According to r2SCAN, CdSnO2 [Pmm2] (at 4 GPa) has a directionally averaged hole effective mass (harmonic mean) of 0.378 m0.

According to OFR2, the Ni-Au compound Ni3Au4 [I4/mmm] (remark: doubtful: it includes the strain energy of another functional's geometry) has an E_form of 0.1 eV per atom.

At the LDA level, Sr2ScBiSn2O9 [Cmmm] shows a calculated minimum direct energy gap of 2.362 eV.

According to PBEsol, tantalum cobalt boride (TaCo2B4) [Immm] has an E_form of -0.6 eV per atom.

At the MACE-MPA-0 (machine-learned potential) level, Pb3CGe2 [P-4m2] shows a volume per atom of 27 Å3/atom.

At the MACE-MPA-0 (machine-learned potential) level, the V-Au compound VAu2 [Cmcm] (under biaxial strain of +3.6% in the (010) plane) (remark: doubtful) shows an energy difference ΔE with respect to the unstrained lattice of 33.16 meV atom⁻¹ and an average in-plane stress (tensile positive) of 8.047 GPa.

At the revTPSS level, zirconium tungsten selenide (ZrWSe4) [P2/m] shows a DOS within ~0.2 eV of E_F of 0.549 states/eV per atom.

At the HSE06 level, BaCrF6 [Fm-3m] (spins up-up-down) shows a total magnetic moment per atom of 0.1 μ_B/atom.

At the r2SCAN level, LaLuO3 [R-3c] shows a volume per atom of 15 Å3/atom.

At the r2SCAN level, BaLuTe2Cl [P4/mmm] shows a C13 of 13.97 GPa, a C33 of 107.5 GPa, a C44 of 15.89 GPa, a Poisson's ratio ν_H in the Hill approximation of 0.266, a polycrystalline longitudinal elastic wave velocity v_l of 3.641 km/s and an aggregate shear-wave velocity V_S of 2.055 km/s.

According to PET-OMAD-S (machine-learned potential), Nb3Si5C8 [P3m1] has a C44 of 29.31 GPa, a Poisson's ratio ν_H in the Hill approximation of 0.344, a polycrystalline longitudinal elastic wave velocity v_l of 7.974 km/s, an aggregate shear-wave velocity V_S of 3.892 km/s and a Debye characteristic temperature from elastic data of 572.7 K.

According to HISS, C14H18Ag2Cl4N2 [C2/m] has a calculated energy gap of 1.7 eV.

According to AM05, NaTiS2 [P-3m1] has a calculated energy gap of 0.0 eV.

According to LDA, uranium nickel phosphide (UNiP2) [P4/nmm] (under biaxial strain of +1% in the (001) plane) has a total magnetic moment per atom of 0.2 μ_B/atom.

According to LDA, Fe5Co2Ni [Cmm2] has a DOS within ~0.2 eV of E_F of 1.240 states/eV per atom, a spin polarization near the Fermi level of -30.32 % and a largest on-site spin moment of 2.364 μ_B.

At the PET-OMat-S (machine-learned potential) level, scandium phosphide (Sc7P3) [P63mc] shows an E_form of -1.0 eV per atom.

At the MS2 level, PdCuAuIn [Pmmm] shows a DOS within ~0.2 eV of E_F of 0.381 states/eV per atom and an average electron speed at the Fermi level of 7.453 10⁵ m/s.

At the PET-OMat-S (machine-learned potential) level, magnesium cadmium zinc selenide (Mg2Cd2ZnSe5) [Imm2] (remark: without LO-TO splitting) shows a highest Γ-point phonon frequency of 313 cm⁻¹.

According to GFN1-xTB (tight binding), tungsten molybdenum titanium selenide (WMo2TiSe8) [P3m1] (uniaxial [11-20] strain of +3.6%) (remark: doubtful: it relaxed to a cell whose proportions differ from the given one's by over 8%) has a volume per atom of 20 Å3/atom.

According to HSEsol, the Co-Ni-Al compound Co3NiAl2 [Cm] (under biaxial strain of -1.6% in the (100) plane) has a calculated energy gap of 0.0 eV.

At the PBEsol level, MgAg2GeSe4 [C2] shows a median of the energy distribution of optical transitions of 3.659 eV.

At the HSE06 level, the Ni-Zn-Ga compound Ni3Zn3Ga2 [Pmmm] shows a B_0 of 134 GPa.

Experiment gives unstrained CdO (Fm-3m) a volume of 12.95 Å³/atom (diffraction). According to PET-OMat-S (machine-learned potential), wurtzite CdO [P63mc] (uniaxial [11-20] strain of +2%) has a volume per atom of 17 Å3/atom.

According to r2SCAN, CrBrI2 [Ama2] (remark: not the ground state) has a largest on-site spin moment of 3.145 μ_B.